Computed values

vdW-DF-cx gives cubic La$_{3}$Tl (Pm$\bar{3}$m) (biaxially strained by +2.4% in the (001) plane) a density of states within about 0.2 eV of the Fermi level of 1.417 states/eV per atom and a mean Fermi velocity of 2.607 10⁵ m/s.
r2SCAN meta-GGA predicts that tetragonal Zr$_{2}$CO (P4/mmm) has a volume of 13 Å³ per atom.
r2SCAN meta-GGA gives hexagonal TiGe (P6$_{3}$/mmc) (initial structure: NiAs type) a volume of 18 Å³ per atom.
DFT (PBEsol) predicts that rhombohedral TaZrSi$_{2}$ (R$\bar{3}$m) has a density of states at the Fermi level of 0.623 states/eV per atom and a mean Fermi velocity of 5.118 10⁵ m/s.
PBE+D3(BJ) gives hawleyite (CdS) (remark: without LO-TO splitting) a top optical phonon of 234 cm⁻¹. In the lab, CdS (F-43m) shows a highest zone-centre phonon of 246 cm⁻¹ (film, 4.1 nm, 100 K, in situ resonant Raman).
r2SCAN meta-GGA predicts that rhombohedral PbSc$_{2}$TiO$_{6}$ (R32) has a mean electron mass of 1.81 electron masses.
GFN1-xTB (tight binding) predicts that CSi3 (P-4m2) has a lowest optical phonon at the zone centre (negative if imaginary) of 182.0 cm⁻¹.
DFT (PBEsol) predicts that LiAgP2S6 (C2) (-0.5% biaxial strain in the (010) plane) has an energy relative to the unstrained cell of 0.205 meV/atom and a mean in-plane stress, positive in tension of -0.228 GPa.